DFT results

crystal & space group & case & method & remark & result & experiment \\
\hline
As2Cu3O8 & P-1 & - & r²SCAN & not the ground state & largest spin moment on one atom 0.723 μB & - \\
MnO & Cmc21 & - & r²SCAN & - & largest spin moment on one atom 4.079 μB & MnO (Fm-3m): ordered moment = 5 μB (for Mn, neutron diffraction) \\
AuCoNa2O4 & Pm & - & PBEsol+U & - & largest spin moment on one atom 1.730 μB & - \\
Cl2MnO2Sr2 & I4/mmm & - & sX-LDA & - & largest spin moment on one atom 4.655 μB & - \\
CuGdO2 & R-3m & - & r²SCAN & - & largest spin moment on one atom 6.916 μB & - \\
ErPPt & F-43m & - & HSE & - & largest spin moment on one atom 3.015 μB & - \\
Co2O6SbSc & R3 & - & optB86b-vdW & not the ground state & largest spin moment on one atom 2.562 μB & - \\
CoMnSe4Zn2 & P-42m & ε_[001] = +0.75%, uniaxial & r²SCAN & - & largest spin moment on one atom 4.292 μB; energy relative to the unstrained cell 0.191 meV/atom; uniaxial stress, positive in tension 0.368 GPa & - \\
defect chalcopyrite manganese gallium sulfide & - & (001) plane strained biaxially by +1.5% & DD-r²SCANH & - & largest spin moment on one atom 4.513 μB & - \\
Fe3PdC & Pm-3m & - & HSE12 & - & largest spin moment on one atom 3.345 μB & - \\
Cd2Mn2SeTe3 & P3m1 & keeping the Cd2Zn2SeTe3 lattice & r²SCAN+rVV10 & - & largest spin moment on one atom 4.513 μB & - \\
C2FeN2S2 & P-1 & - & BEEF-vdW & - & largest spin moment on one atom 1.975 μB & C2FeN2S2 (C2/m): ordered moment = 4.95 μB (for Fe, 10 K, neutron powder diffraction) \\